Formula, Space group, Case, measured, Method, Remark, Average volume per atom [Å³/atom]
CuAgBr₂, P-4m2, -, -, GFN1-xTB (tight binding), -, 27.8
GaScO3, R-3, +0.75% uniaxial strain along [11-20], -, GGA-PBEsol, -, 10.7
TaNbP₂, P-6, -, -, RPBE, -, 18.6
ZnTeO₄, Pnma, -, -, MACE-MPA-0 (machine-learned potential), -, 14.3
CdHgSTe, P3m1, -0.5% uniaxial strain along [0001], -, PBEsol+D3, -, 28.8
rock-salt SrO, -, at 10 GPa, SrO (Fm-3m) at ambient pressure: volume = 14.99 Å³/atom (diffraction), PBE+D3, doubtful, 15.6
SnSi₂, I4/mmm, -, -, GGA-PBEsol, -, 18.9
CdHgZn₂Te₄, Cm, +2% uniaxial strain along [010], -, Stillinger-Weber (force field), -, 31.2
Ru₄C, Pm-3m, -, -, PET-OMat-S (machine-learned potential), -, 12.8
Pb₂P₂S₇, C2, -, -, PET-OMat-S (machine-learned potential), doubtful: it relaxed to a cell whose proportions differ from the given one's by over 8%, 27.6
NaLaHf₂O₆, Fm-3m, -, -, MACE-MPA-0 (machine-learned potential), -, 13.8
Sr2SnTiO6, I4/m, -, -, PET-MAD-S 1.6+D3(BJ) (machine-learned potential), -, 12.5
CoCu3, I4/mmm, -, -, GGA-PBEsol, -, 11.1
ScAlN₂, Pna2₁, -0.75% biaxial strain in the (100) plane, -, GGA-PBEsol, -, 11.8
Cd₂ZnSTe₂, P3m1, -, -, r2SCAN+D3(BJ), -, 29.0
L12 TiPd3, Pm-3m, -, volume = 13.94 Å³/atom (diffraction), r²SCAN, -, 14.8